monoclinic TaNb<sub>2</sub>AsP<sub>2</sub> [Cm, No. 8], +2% [100] uniaxial strain | PBE | longest Ta bond length in the first coordination shell 2.647 Å | mean lateral strain ε<sub>lat</sub> -0.539 %
tetragonal WSiC<sub>2</sub> [P-4m2, No. 115] | LDA | atomic volume 11 Å3/atom
monoclinic ordered Sn<sub>0.125</sub>Si<sub>0.875</sub> [Cm, No. 8] | PBEsol | average distance from the Si site to its 4 nearest neighbors 2.396 Å
orthorhombic BaSrHfSnO<sub>6</sub> [Pmmm, No. 47] | PBE | average electron effective mass 0.35 m₀
hexagonal CdS (cadmium sulfide) [P6<sub>3</sub>mc, No. 186] | PBE | atomic volume 27 Å3/atom; vs experiment: CdS (F-43m): volume = 24.81 Å³/atom (diffraction)
monoclinic ordered Sn<sub>0.5</sub>Ge<sub>0.5</sub>Te [Cm, No. 8] | PBEsol | atomic volume 28 Å3/atom
Li2ZrF6 [P-31m], -1% biaxial strain in the (0001) plane | SCAN | total energy per atom referenced to zero strain 1.225 meV atom⁻¹ | avg. in-plane stress (+ = tension) -1.089 GPa
Sb<sub>2</sub>S<sub>3</sub> (antimony trisulfide), isolated sheet, +0.75% equibiaxial in-plane strain | PET-OMAD-S (machine-learned potential) | total energy per atom referenced to zero strain 0.499 meV atom⁻¹ | mean in-plane stress (σ<sub>xx</sub> + σ<sub>yy</sub>)/2 (negative in compression) 0.252 N/m
half-Heusler ScNiSb [F-43m, No. 216] | LAK | atomic volume 19 Å3/atom
PtHgIn [P3m1], -3.6% biaxial strain in the (0001) plane, other dimensions held | PBEsol | calculated bandgap energy 0.0 eV
rhombohedral antimony selenide | LDA (remark: without LO-TO splitting) | ω<sub>max</sub>(Γ) 208 cm⁻¹; vs experiment: Sb2Se3 (Pnma): highest zone-centre phonon = 213 cm⁻¹ (at 300 K, by Raman spectroscopy, on a single crystal)
rutile-type tungsten dioxide | r2SCAN | atomic volume 11 Å3/atom; vs experiment: WO2 (P21/c): volume = 11.09 Å³/atom (diffraction)
trigonal AgPrH<sub>2</sub> [P-3m1, No. 164], at 1.5 GPa | rev-vdW-DF2+U | atomic volume 19 Å3/atom
orthorhombic ordered In<sub>0.5</sub>Ga<sub>0.5</sub>N [Pmn2<sub>1</sub>, No. 31] | LDA | atomic volume 13 Å3/atom
rhombohedral CuZrH<sub>6</sub> [R-3m, No. 166] | BLYP | calculated bandgap energy 0.0 eV
monoclinic Mg<sub>3</sub>Cd<sub>3</sub>S<sub>4</sub>Se<sub>2</sub> [Cm, No. 8] | AM05 | average electron effective mass 0.26 m₀